{"formula": "TaO2F", "sg": "P4/mmm", "case": "-3.6% uniaxial strain along [001]", "xc": "PET-MAD-S 1.6 (machine-learned potential)", "lowest Γ-point phonon frequency excluding acoustic modes (imaginary reported as negative) [cm-1]": -132.8}
{"formula": "Mn2CoNiSb2 (manganese cobalt nickel antimonide)", "sg": "R3m, #160", "xc": "PBE", "calculated E_gap [eV]": 0.0}
{"formula": "V", "sg": "Im-3m", "case": "at 3 GPa", "xc": "PET-MAD-S 1.6 (machine-learned potential)", "atomic volume [Å3/atom]": 13, "experimental value": "V (Im-3m) at ambient pressure: volume = 13.88 Å³/atom (diffraction)"}
{"formula": "YAl2Ge2 (yttrium aluminum germanide)", "sg": "P-3m1, #164", "xc": "PBE", "density of states within about 0.2 eV of the Fermi energy [states/eV per atom]": 0.312, "polarization-averaged intraband plasma energy [eV]": 4.657, "basal-plane Drude plasma energy ħω_p [eV]": 5.544, "intraband plasma frequency ωp (E ∥ c) [eV]": 1.892, "bulk resistivity × MFP, directional mean [10⁻¹⁶ Ω m²]": 18.31, "basal-plane resistivity scaling figure of merit (ρ0λ) [10⁻¹⁶ Ω m²]": 13.15}
{"formula": "LiCd intermetallic", "sg": "P-6m2, #187", "xc": "PBE+D3(BJ)", "atomic volume [Å3/atom]": 18}
{"formula": "AuNiSn2", "sg": "P-6m2", "xc": "AM05", "atomic volume [Å3/atom]": 20}
{"formula": "ThAl2 intermetallic", "sg": "P6/mmm, #191", "xc": "r²SCAN", "density of states within about 0.2 eV of the Fermi energy [states/eV per atom]": 0.205, "avg. Fermi velocity vF [10⁵ m/s]": 4.431}
{"formula": "Ta2O5 (tantalum oxide)", "sg": "Cmmm, #65", "xc": "PBEsol", "calculated E_gap [eV]": 2.1, "experimental value": "Ta2O5 (phase not stated): band gap = 4.2 eV (300 K)"}
{"formula": "Co7Mo6 mu phase", "case": "+1.6% biaxial strain in (0001), no Poisson relaxation", "xc": "WC", "density of states within about 0.4 eV of the Fermi energy [states/eV per atom]": 1.202, "electron spin polarization in an energy window around EF [%]": -6.20, "max. atomic spin moment ms [Bohr magnetons]": 1.127}
{"formula": "FeCoNi intermetallic", "sg": "P3m1, #156", "case": "+1% (0001) biaxial strain", "xc": "LDA", "density of states within about 0.2 eV of the Fermi energy [states/eV per atom]": 1.303, "avg. Fermi velocity vF [10⁵ m/s]": 2.314, "electron spin polarization in an energy window around EF [%]": -69.54, "max. atomic spin moment ms [Bohr magnetons]": 2.489}
{"formula": "LiLaVAs2", "sg": "Pmmm", "case": "no spin", "xc": "r²SCAN", "density of states within about 0.4 eV of the Fermi energy [states/eV per atom]": 0.831}
{"formula": "BeS2 (beryllium sulfide)", "sg": "Cccm, #66", "case": "+4.5% (001) biaxial strain", "xc": "PET-OMat-S (machine-learned potential)", "atomic volume [Å3/atom]": 22}
{"formula": "Cu2NiAl intermetallic", "sg": "Fm-3m, #225", "xc": "SevenNet-l3i5 (machine-learned potential)", "atomic volume [Å3/atom]": 12}
{"formula": "YInGa4N6 (yttrium indium gallium nitride)", "sg": "Cm, #8", "case": "+1.2% (010) biaxial strain", "xc": "HSE06@PBE", "calculated lowest direct band-gap energy E_dir [eV]": 2.405}
{"formula": "HfW2Si6 (hafnium tungsten silicide)", "sg": "C222, #21", "xc": "optB86b-vdW", "E_form [eV/atom]": -0.3}
{"formula": "ordered Mg0.5Zn0.5Se", "sg": "Cm, #8", "case": "+1.6% biaxial strain in (100), no Poisson relaxation", "xc": "LAK", "directionally averaged hole effective mass (harmonic mean) [m_0]": 0.498}